Computed values

Crystal	Space group	System	experiment	Method	Remark	Result
Li₂HfF₆ (lithium hexafluorohafnate)	P3̄1m	Hf_Li×, 27-atom cell	-	GGA-PBE	doubtful	highest spin magnetic moment among all atomic sites 0.394 Bohr magnetons
(110) CoAg₂Cu surface	P4mm	5.8 Å film	-	MACE-MPA-0 (machine-learned potential)	-	surface energy 1.0 J/m^2
AlSiGeTaO₈	I4̄m2	-	-	DFT-LDA	-	average electronic part of the relative permittivity 4.302; polarization-averaged long-wavelength refractive index 2.074; extraordinary minus ordinary refractive index 0.136
β-Si3N4	P63/m	(0001) surface, 4.4 Å film	bulk Si3N4 (c (cubic), Fd-3m): band gap 4.8 eV	PBE0@PBE	-	calculated minimum direct energy gap 3.443 eV
(112̄0) TaMoN₂ surface	P3m1	6.1 Å film	-	GGA-PBEsol	-	surface energy 1.4 J/m^2
bcc gold	-	-	-	r2SCAN meta-GGA	-	mean Fermi speed 14.95 10⁵ m/s
SnGe2Te3	Cm	(010) surface, 6.4 Å film	-	GGA-PBE	-	ionisation energy 4.6 eV
Cu2NiSnSe4	I-4	Bi substituting for Sn, 1 in 4	-	GGA-PBE	-	mean density of states in a window of roughly ±0.4 eV centred on E_F 0.618 states/eV per atom
ZrTiN2	Cmmm	-	-	DFT-LDA	-	mean density of states in a window of roughly ±0.4 eV centred on E_F 0.365 states/eV per atom
MgSiO₃ (magnesium metasilicate)	C2/m	-	-	DFT-LDA	doubtful	harmonic average of the effective mass of holes over crystal directions 7.482 m0
(100) TiNiGe₂ surface	Pmn2₁	5.8 Å film	-	GGA-PBEsol	-	surface energy 1.3 J/m^2
RbAlGeO₄	P6₃	-	-	GGA-PBE	doubtful	harmonic average of the effective mass of holes over crystal directions 2.403 m0
AlIn₇P₆As₂	C2	-	-	PBE+rVV10L	doubtful: it includes the strain energy of another functional's geometry	enthalpy of formation -0.2 eV/atom
wurtzite boron monophosphide	-	Si_P, 1 in 18	-	GGA-PBEsol	-	ΔE_sub 1.6 eV
γ-gallium(II) selenide	-	Ga_Se× (site 1 of 2), 52-atom cell	-	PBE+D3	-	total spin magnetic moment of the cell 0.992 Bohr magnetons; highest spin magnetic moment among all atomic sites 0.307 Bohr magnetons
zinc blende cuprous chloride	-	-	band gap 3.4 eV (direct)	GGA-PBEsol	-	calculated largest gap near E_F 0.551 eV; calculated energy of the lowest unoccupied state relative to the highest occupied state 0.551 eV
(010) GeSiN₂O surface	Cm	4.5 Å film	-	PET-OMAD-S (machine-learned potential)	-	surface energy 2.1 J/m^2
TiCoSi	Pnma	(001) surface, 6.9 Å film	-	GGA-PBE	-	mean density of states in a window of roughly ±0.2 eV centred on E_F 1.161 states/eV per atom
Sc₃Ga₂N₅	C2/m	-	-	PET-OMat-S (machine-learned potential)	-	Hill-averaged shear modulus G_H 115.8 GPa; aggregate Young's modulus Y (VRH) 289.6 GPa; ν (Hill average) 0.251; longitudinal sound velocity v_l (polycrystalline) 8.163 km/s; polycrystalline shear wave velocity 4.706 km/s; elastic-constant Debye temperature T_D 700.8 K
Sn2SiGeO8	Immm	-	-	GGA-PBE	-	electron band mass 0.22 m0
tsumoite (bismuth monotelluride)	-	Te_Bi× (site 3 of 3), 36-atom cell, Bi-rich	-	PBE+D4	doubtful: it includes the strain energy of another functional's geometry	defect formation enthalpy ΔH_f 0.5 eV
1T-hafnium disulphide	P3̄m1	2D form, 4 layers	-	r2SCAN+rVV10	-	ionisation energy 6.7 eV
Zn2SSe	P3m1	(11-20) surface, 5.8 Å film	-	PBE+D4	-	electron affinity (EA) 3.5 eV
antifluorite disodium selenide	Fm3̄m	-	volume 26.31 Å³/atom (diffraction)	GGA-PBE	-	volume 27 A^3/atom
(100) GeSi₄ surface	C2/m	11.3 Å film, hydrogen-capped	-	DFT-LDA	-	electron affinity (EA) 3.7 eV
IrWO5	Amm2	Mo substituting for W, 1 in 4	-	PET-OMAD-S (machine-learned potential)	-	ΔE_sub 0.6 eV
(001) CaBi₂ surface	Cmcm	6.8 Å film	-	r2SCAN meta-GGA	-	surface energy 0.7 J/m^2
InAlO₃	R32	-	-	GGA-PBE	-	volume 11 A^3/atom
MoAlB MAB phase	-	W_Mo, 10% W	-	r2SCAN meta-GGA	-	unit-cell edge length a 3.202 Å; b 13.97 Å; c-axis length 3.098 Å; average bond length at the dopant site (6 nearest neighbors) 2.350 Å; volume change per atom -0.033 %
MgZn	-	(100) surface slab, about 8 Å thick ({11-20} on the underlying hexagonal axes), with Al for the outermost Mg	-	AM05	-	mean density of states in a window of roughly ±0.2 eV centred on E_F 0.391 states/eV per atom
Cu3Au-type Au₃Li	-	Pd_Li, 25% Pd	-	r2SCAN meta-GGA	-	mean density of states in a window of roughly ±0.4 eV centred on E_F 0.277 states/eV per atom
Pd3Sb2Se2	C2/m	-	-	PET-OMAD-S (machine-learned potential)	-	enthalpy of formation -0.4 eV/atom